How well do first-principles methods describe CaHI (P4/nmm)?

### Lattice constant a
| source | value | notes |
|---|---|---|
| HSE06+D3 | 3.994 Å | calculated |
| measured | 4.063 Å | PbFCl type |

### Volume
| source | value | notes |
|---|---|---|
| optB86b-vdW | 23.16 Å³/atom | calculated |
| HSE06+D3 | 22.07 Å³/atom | calculated |
| vdW-DF-cx | 22.85 Å³/atom | calculated |
| rev-vdW-DF2 | 23.24 Å³/atom | calculated |
| r²SCAN+D3(BJ) | 23.44 Å³/atom | calculated |
| r²SCAN+rVV10 | 23.42 Å³/atom | calculated |
| r²SCAN | 24.51 Å³/atom | calculated |
| PET-OMat-S+D3(BJ) (machine-learned potential) | 22.54 Å³/atom | calculated |
| measured | 24.70 Å³/atom | diffraction |

### Lattice constant c
| source | value | notes |
|---|---|---|
| HSE06+D3 | 9.082 Å | calculated |
| measured | 8.941 Å | PbFCl type |
| measured | 8.849 Å | powder, Guinier X-ray diffraction |
| measured | 8.923 Å | PbFCl type |